Simulation summary

1. NiCO3 [R-3c], +2% uniaxial strain along [11-20]: revTPSS maximum atom-resolved spin moment 1.608 μ_B; vs measured: NiCO3 (R-3c): ordered moment 1.9 μB (for Ni, at 4.5 K, by neutron diffraction, on a powder)
2. rhombohedral Sr₃VRhO₆ [R-3c]: DFT-r2SCAN maximum atom-resolved spin moment 1.850 μ_B